Simulation summary

Calculations on the (111) surface of CrB-type ZrAl (space group Cmcm) with r²SCAN yield a surface energy per unit area of 1.73 J/m2.
Calculations on a (001) slab of Ag$_{2}$MgO$_{4}$ (space group I4$_{1}$/amd) with r2SCAN+U+rVV10 (remark: may be polar) yield a surface energy per unit area of 0.95 J/m2.
With the study of adsorption in HSE06+D4 (starting from r2SCAN+rVV10's structures), we obtain for a (20$\bar{1}$) slab of Ba$_{2}$SnTe$_{3}$ (space group C2/c) an E$_{ads}$(O) from HSE06+D4 of 1.24 eV, an E$_{ads}$(S) from HSE06+D4 of -0.05 eV and a HSE06-D4 adsorption energy of O relative to that of S of 1.284 eV.
With r²SCAN, we obtain for Ag2MgSiSeS3 (space group Cm) a calculated direct band gap of 1.82 eV.
Calculations on CoGaAl (space group Pmmm) with r²SCAN yield a root-mean-square Fermi speed ⟨v_F²⟩^(1/2) of 6.41 10⁵ m/s, an unscreened plasma frequency along a of 4.81 eV, a plasma energy along the b direction of 6.29 eV and a plasma energy along the c direction of 6.40 eV.
Calculations on Sr32V7WN32 (space group P1) with r²SCAN yield an atomic volume of 18.8 Å3/atom.
Measurements on Ti9O17 (P-1) find a volume of 10.53 Å³/atom (diffraction). With r²SCAN, we obtain for Magnéli phase Ti$_{9}$O$_{17}$ an atomic volume of 10.5 Å3/atom.
With the study of doping limits (r2SCAN+rVV10, against HSE06's band edges), we obtain for TbTeI (space group Pmmn) a CBM energy minus n-type Fermi-level pinning energy of -0.51 eV and a VBM-referenced Fermi energy at the hole-doping limit of 0.39 eV.
Calculations on a (110) slab of inverse trirutile Mn$_{2}$TeO$_{6}$ (space group P4$_{2}$/mnm) with r2SCAN+U yield an ionization potential of 6.86 eV.
Calculations on a (11$\bar{1}$) slab of ScNb$_{2}$O$_{6}$ (space group P2$_{1}$/c) with r²SCAN yield a WF of 4.41 eV.
Calculations on Sr$_{2}$Ca(BO$_{3}$)$_{2}$ (space group C2/m) with HSE06 yield a net spin moment of 0.00 μ_B/atom.
With r²SCAN, we obtain for the (0001) surface of Zn4Al (space group R-3m) a ΔE$_{ads}$ of undissociated CO$_{2}$ at the r²SCAN level of -0.07 eV.
Calculations on a (010) slab of BaMgF$_{4}$ (space group Cmc2$_{1}$) with r²SCAN yield an ionization potential of 8.52 eV.
With r²SCAN, we obtain for Pr$_{15}$SbI$_{16}$O$_{80}$ (space group C2) (remark: 4f moments left out) a net spin moment of 0.00 μ_B/atom.
Calculations on a (201) slab of ThNi$_{5}$Si$_{3}$ (space group Pnma) (spin-paired calculation) with r²SCAN yield a surface energy per unit area of 1.96 J/m2.
Calculations on the neutral Vac$_{\mathrm{N}}$ defect in Sr$_{9}$Sn$_{3}$N$_{2}$ (space group P$\bar{3}$m1) (N-rich chemical potentials) with r²SCAN yield an E$_{form}$ of 1.98 eV.
With r²SCAN, we obtain for the (112) surface of Ni4PdPt3 (space group P4/mmm) (remark: on (112), with the saddle 0.18 eV below the gas) a dissociative adsorption barrier of gas-phase H$_{2}$ (r2SCAN) of 0 eV.
Calculations on Zr$_{2}$Be$_{17}$ (space group R$\bar{3}$m) with r²SCAN yield a B$_{0}$ of 130 GPa.
With r²SCAN, we obtain for Sm$_{2}$Fe$_{4}$Co$_{13}$ (space group C2/m) a G of 53 GPa and a tensile modulus of 143 GPa.
Calculations on layered perovskite Ca$_{2}$Nb$_{2}$O$_{7}$ (space group P2$_{1}$) with the study of doping limits (r2SCAN, against HSE06's band edges) yield a CBM energy minus n-type Fermi-level pinning energy of 0.14 eV and a VBM-referenced Fermi energy at the hole-doping limit of 1.68 eV.
In the lab, Li3CaMnN3 (R-3) shows a band gap of 1.19 eV (powder, diffuse reflectance). With HSE06, we obtain for Li3CaMnN3 (space group R-3) a calculated electronic band gap of 2.75 eV.
Calculations on K$_{2}$S (space group P6$_{3}$/mmc) with r2SCAN+rVV10 yield a B$_{0}$ of 24 GPa.
With r2SCANh, we obtain for Cs2HgTe (space group Fm-3m) a net spin moment of 0.00 μ_B/atom.
With r²SCAN, we obtain for a (211) slab of Sm$_{2}$ErGa$_{2}$ (space group P4/mbm) a surface energy per unit area of 1.20 J/m2.
With r²SCAN, we obtain for Zn$_{3}$Al$_{2}$S$_{6}$ (space group R3) a calculated electronic band gap of 3.17 eV.
With r²SCAN, we obtain for BaRuB (space group P4/nmm) a G of 17 GPa and a tensile modulus of 43 GPa.
Calculations on the (111) surface of CeNiRh2B (space group P4mm) (slab: large) with the study of adsorption in HSE06+D4 (starting from r2SCAN's structures) yield an E$_{ads}$(N) from HSE06+D4 of -2.01 eV.
Calculations on Gd2ReO5 (space group P4/n) with r²SCAN yield a net spin moment of 0.00 μ_B/atom.
Calculations on a (113) slab of ScIrIn$_{5}$ (space group P4/mmm) with r²SCAN yield a WF of 3.92 eV.
With PBE0, we obtain for FeIn$_{8}$(PF$_{6}$)$_{7}$F$_{6}$ (space group P1) a calculated direct band gap of 4.40 eV, a density ρ of 3.04 g/cm3 and an energy above the lowest-energy combination of other phases of 39 meV/atom.
With r²SCAN, we obtain for Hf2C (space group Fd-3m) (no spin) a formation energy per atom of -0.77 eV/atom.
Calculations on LuNbC2 (space group R-3m) with r²SCAN yield a B$_{0}$ of 222 GPa.